compound & symmetry & system & functional & remark & result & experimental value \\
\hline
Fe5Co2Ni & Cmm2 & - & PET-OMat-S (machine-learned potential) & - & ΔEf 0.0 eV atom⁻¹ & - \\
AlZr4In5 & P4/mmm & - & r2SCAN & - & ΔEf -0.3 eV atom⁻¹ & - \\
TaNiB & Cmcm & at p = 8 GPa & PBEsol+DMFT & - & largest persistent d-electron local moment in the paramagnet 0.049 μB; largest unscreened (instantaneous) d-shell local moment 1.040 μB; quasiparticle mass enhancement 1.181 & - \\
Ca2ScAgS4 & P2/m & ε = +2.4% along [100], all other strain components zero & HSE06 & doubtful & me* 0.57 m0 & - \\
Hg2Cd4S3Se3 & P3m1 & in the unit cell of Hg2Zn4S3Se3 & TASK & - & me* 0.14 m0 & - \\
BaPbHgO2Br2 & Cm & - & r2SCAN & - & K0 34 GPa & - \\
TlCuSe & P63/mmc & in the unit cell of KCuSe & HSE12 & - & theoretical band gap 0.7 eV & TlCuSe (P4/nmm): band gap = 0.56 eV (polycrystal, doped, Arrhenius fit of Hall carrier density) \\
NiFe3O6 & Cmmm & -4.5% uniaxial strain along [001], other dimensions held & HSE06 & - & theoretical band gap 0.0 eV & - \\